ZnMoN2 (space group P63/mmc) by HSE -> calculated least direct gap 2.37 eV
La5Cu5O13 (space group P4/m) by r2SCAN+U -> calculated least direct gap 0.51 eV
cubic double perovskite Ba2BiSbO6 by HSE -> calculated least direct gap 4.02 eV
MoB2O6 (space group Cm) by HSE -> calculated least direct gap 4.47 eV
AgAsO3 (space group C2/c) by HSE -> calculated least direct gap 2.51 eV, calculated band gap with spin-orbit coupling 2.27 eV
NdBiPtO6 (space group P-31c), nonmagnetic calculation by r2SCAN+rVV10 (remark: 4f levels left out) -> calculated least direct gap 1.88 eV
VMoF8 (space group P-1) by r2SCAN+U+rVV10 -> calculated least direct gap 1.51 eV
Ba3CaGeN4 (space group P21/c) by r²SCAN -> calculated least direct gap 1.46 eV
HgZn3Se4 (space group I-42m) by HSE -> calculated least direct gap 1.67 eV
MoP2S2 (space group P3m1) by HSE -> calculated least direct gap 1.98 eV
CuAl2O4 (space group I41/amd) by r2SCANh -> calculated least direct gap 2.23 eV, density 4.66 g/cm³, energy above competing phases 44 meV/atom [experiment: CuAl2O4 (spinel, Fd-3m): density = 4.55 g/cm³ (X-ray density)]
Cs2Co2O5 (space group Cmcm) by HSE -> calculated least direct gap 2.92 eV
Rb6Cu4Pd5S12 (space group C2/m) by HSE -> calculated least direct gap 1.55 eV
Sr12Pb4Po3Te13 (space group R-3m) by HSE -> calculated least direct gap 1.10 eV
SiB2O5 (space group P21) by HSE -> calculated least direct gap 8.33 eV
pre-perovskite PbTiO3 (space group I4/m) by HSE -> calculated least direct gap 3.45 eV
LiCd2GaTe4 (space group I-42m) by HSE -> calculated least direct gap 2.08 eV, density 5.16 g/cm³
YAl3N4 (space group Pmn21) by r²SCAN -> calculated least direct gap 2.00 eV
Li2GaAlTe4 (space group I-4) by HSE -> calculated least direct gap 2.95 eV
Cd2AsSe4F (space group Pnnm) by r2SCAN+rVV10 -> calculated least direct gap 0.71 eV
GeSe2 (space group P42/nmc) by r2SCAN+rVV10 -> calculated least direct gap 0.66 eV [experiment: GeSe2 (P21/c): band gap = 2.5 eV (crystalline)]
GaNbO4 (space group C2/m) by HSE -> calculated least direct gap 5.41 eV, calculated band gap with spin-orbit coupling 5.12 eV
olivine LiCoPO4 by HSE -> calculated least direct gap 4.57 eV, density 3.75 g/cm³, energy above competing phases 20 meV/atom [experiment: optical gap = 4.6 eV (powder, main absorption edge in diffuse reflectance)]
NiCl2 (space group Pbcn) by r2SCAN+U -> calculated least direct gap 3.04 eV [experiment: NiCl2 (R-3m): band gap = 4.7 eV]
GdBiO3 (space group P63cm) by HSE -> calculated least direct gap 3.13 eV [experiment: GdBiO3 (fluorite-type cubic, Fm-3m): band gap = 2.25 eV (powder, UV-Vis diffuse reflectance)]
MgFe4O5 (space group P-1) by r2SCAN+U -> calculated least direct gap 1.98 eV
NaAl(CO3)2·10H2O (space group P-1) by r2SCAN+rVV10 -> calculated least direct gap 5.72 eV
Ba(IO3)2 (space group P-3) by HSE -> calculated least direct gap 5.85 eV
Li2Mn2Te3 (space group P-3m1) by HSE -> calculated least direct gap 2.92 eV
In2Se3 (space group R3m) by r2SCANh -> calculated least direct gap 1.64 eV, calculated band gap with spin-orbit coupling 1.46 eV, density 5.50 g/cm³, energy above competing phases 7 meV/atom [experiment: band gap = 1.25 eV (alpha (3R), rhombohedral layered, 300 K, scanning tunnelling spectroscopy); In2Se3 (hexagonal): density = 5.8 g/cm³ (298 K)]
BaInReO6 (space group P-31c) by r2SCANh -> calculated least direct gap 2.77 eV, density 6.23 g/cm³
NaMnMoO4F (space group C2/c) by HSE -> calculated least direct gap 3.31 eV, calculated band gap with spin-orbit coupling 3.24 eV